First-principles data

Crystal  Symmetry  System  Theory  Remark  ΔE_f [eV per atom]  experiment
cobalt vanadium phosphide (CoVP2)  P63/mmc, #194  -  MACE-MPA-0 (machine-learned potential)  -  -0.63  -
Ca-Pt-Ga compound CaPtGa  Pnma, #62  -  PBEsol  -  -0.91  -
thallium telluride (Tl2Te5)  I4/m, #87  -  PBE+D3(BJ)  -  -0.09  -
3R-tungsten disulphide  R3m, #160  -  PBE  doubtful: it includes the strain energy of another functional's geometry  -0.89  WS2 (P63/mmc): formation enthalpy -259.4 kJ/mol (thermochemical tables)
Ga-Al compound GaAl2  C2/m, #12  -  rSCAN  doubtful: it includes the strain energy of another functional's geometry  0.06  -
Cr3CoS4Br4  -  ultrathin sheet  PET-OMat-S (machine-learned potential)  -  -0.73  -
TaNbN2  Pmm2  -  PBEsol  -  -1.37  -
SnCN2H5I2Br  Pm, #6  -  PET-MAD-S 1.6 (machine-learned potential)  -  -0.45  -